Computed values

Ge2SeTe [R-3m], at 0.5 GPa / DFT-PBEsol / V/N 23.3 Å³/atom
orthorhombic lithium indium diselenide / DFT (LDA) / V/N 25.1 Å³/atom
Mn2IrCoGe2 [P-6m2] / PET-OMat-S (machine-learned potential) / V/N 13.6 Å³/atom
PbSb2Nb2O9 [I4/mmm] / PBE+D3(BJ) / V/N 13.1 Å³/atom
W4Se7Te [P3m1], -1.5% biaxial strain in the (0001) plane / GFN1-xTB (tight binding) / V/N 18.4 Å³/atom
Co6Pd [C2/m], -1.2% biaxial strain in the (001) plane / PET-OMat-S (machine-learned potential) / V/N 11.4 Å³/atom
W2MoS3Se3 [Cm], -0.8% biaxial strain in the (001) plane / PBE+D3(BJ) / V/N 18.3 Å³/atom
VWSi4 [Amm2] / DFT-PBE / V/N 13.5 Å³/atom
CdZnSSe [P3m1], -0.5% biaxial strain in the (0001) plane / DFT-PBE / V/N 24.7 Å³/atom
ScIn2GaO6 [R3] / DFT (LDA) / V/N 11.4 Å³/atom
TiMo2Co2Si3 [Cmcm], at 6 GPa / PET-MAD-S 1.6 (machine-learned potential) / V/N 12.7 Å³/atom
LiSbTe2 [P-3m1] / DFT-PBEsol / V/N 27.4 Å³/atom
lanthanum scandate (LaScO3) [P3m1] / DFT-PBE / V/N 14.3 Å³/atom; vs experimental value: LaScO3 (Pnma): volume 13.31 Å³/atom (diffraction)
Li8MnZnSi3 [R3c] / DFT-PBE / V/N 14.6 Å³/atom
Mo2Fe [Fmmm], +1% uniaxial strain along [001] / PET-OMat-S (machine-learned potential) / V/N 14.4 Å³/atom
TiVSi4 [Amm2] / DFT-PBEsol / V/N 13.3 Å³/atom